Computed values

Ba₂Zn₄Bi₃P (barium zinc bismuth phosphide) (C222), (001) biaxial strain, ε = +3%
functional: PET-MAD-S 1.6 (machine-learned potential)
remark: doubtful: it relaxed to a cell whose proportions differ from the given one's by over 8%
atomic volume: 27 Å³/atom

SbRuO₃ (R3c)
functional: DFT (PBEsol)
mean density of states in a window of roughly ±0.4 eV centred on EF: 0.450 states/eV per atom
shear modulus (VRH average): 65.19 GPa
Hill Young's modulus EH: 172.7 GPa
elastic stiffness c11: 299.0 GPa
elastic stiffness c12: 207.9 GPa
elastic stiffness c13: 98.41 GPa

ordered In₀.₂Ga₀.₈Sb (I4̄m2)
functional: HSE06 hybrid DFT
computed energy gap: 0.5 eV

AlGa₂N₂As (P3m1), with the lattice vectors of Ga₂AlN₂P
functional: HSE06 hybrid DFT
mean density of states in a window of roughly ±0.2 eV centred on EF: 0.089 states/eV per atom

ordered BCl₁.₅I₁.₅ (P6̄), at a pressure of 1.5 GPa
functional: HSE06+D3
computed energy gap: 3.4 eV

LuTaO4 (Cmc21)
functional: HSE06 hybrid DFT
crystal density: 8.876 g/cm³
mean nearest-neighbour (NN) spacing: 1.989 Å
a: 3.806 Å
b-axis lattice constant: 15.40 Å
lattice parameter c: 5.361 Å
average nearest-neighbor distance at the 9-coordinate Lu site: 2.577 Å
experiment: LuTaO4 (phase not stated): density = 9.75 g/cm³

Sr₂Pt₂In intermetallic (Immm)
functional: PET-OMat-S (machine-learned potential)
atomic volume: 26 Å³/atom
experiment: Sr2Pt2In (C2/c): volume = 24.86 Å³/atom (diffraction)

NiCuTe (nickel copper telluride) (F4̄3m)
functional: PBEsol+DMFT
largest long-lived d-shell local moment in the paramagnetic state: 0.070 μB
instantaneous d-shell moment (maximum over sites): 0.928 μB
quasiparticle mass enhancement factor m*/mb: 1.206

SiGeO4 (C2221)
functional: TASK
computed energy gap: 6.6 eV

GaSeCl (P2₁/m)
functional: r2SCAN+D3(BJ)
formation energy from the elements: -1.0 eV atom⁻¹

SnGe₄C (I4̄m2), (001) biaxial strain, ε = +1.5%
functional: r2SCAN meta-GGA
a: 3.904 Å
lattice parameter c: 16.54 Å
crystal density: 5.551 g/cm³
mean nearest-neighbour (NN) spacing: 2.339 Å
shortest C–X distance (X in the first shell): 2.208 Å
maximum distance from C to its first-shell neighbors: 2.208 Å

Ba2Sc2O5 (C2/m)
functional: HSE06 hybrid DFT
computed energy gap: 5.2 eV

Rb2InBiI6 (R3), at 1 GPa
functional: r2SCAN meta-GGA
atomic volume: 45 Å³/atom

MgGeSe₃ (R3̄)
functional: r2SCAN meta-GGA
a: 6.567 Å
lattice parameter c: 18.10 Å
crystal density: 4.921 g/cm³
mean nearest-neighbour (NN) spacing: 2.574 Å
Ge–neighbour distance averaged over the 6 closest atoms: 2.568 Å

LiRh intermetallic (P6̄m2)
functional: DFT (PBEsol)
remark: doubtful
⟨vF⟩: 3.476 10⁵ m/s
c-axis Drude plasma frequency: 0.604 eV
c-axis resistivity scaling figure of merit (ρ0λ): 798.8 10⁻¹⁶ Ω m²

hexagonal ZrO, uniaxial strain ∥ [11̄00]: +1.6%
functional: PET-MAD-S 1.6 (machine-learned potential)
E(ε) − E(0): 3.013 meV per atom
uniaxial stress σ (positive in tension): 4.614 GPa

BaAg₂AuZn intermetallic (I4mm)
functional: DFT (PBEsol)
atomic volume: 22 Å³/atom

V₃ReW₂P₆ (vanadium rhenium tungsten phosphide) (P3̄1m)
functional: r2SCAN meta-GGA
atomic volume: 14 Å³/atom

LaTeF (P4/nmm)
functional: DFT (PBEsol)
atomic volume: 23 Å³/atom

InGaS2 (Pmn21)
functional: HLE17
electron effective mass: 0.35 m_0

Mg₂Pt₄Pd₂B (magnesium platinum palladium boride) (I4/mmm)
functional: DFT (PBEsol)
remark: without LO-TO splitting
highest phonon wavenumber at q = 0 (without LO–TO splitting): 655 1/cm

SrZnInSi₂ (strontium zinc indium silicide) (Imm2)
functional: DFT (PBEsol)
mean density of states in a window of roughly ±0.2 eV centred on EF: 0.230 states/eV per atom
shear modulus (VRH average): 25.10 GPa
Hill Young's modulus EH: 66.55 GPa
Drude ħω_p (rms average over x, y and z): 4.908 eV
direction-averaged ρλ: 21.04 10⁻¹⁶ Ω m²
Poisson's ratio (Hill): 0.326

YWO4 (C2/c)
functional: HSE06 hybrid DFT
remark: doubtful: a missing or small moment may come from starting with too little spin, or none
computed energy gap: 0.0 eV

hcp Sc
functional: MS-B86bl
atomic volume: 26 Å³/atom
experiment: volume = 24.97 Å³/atom (diffraction)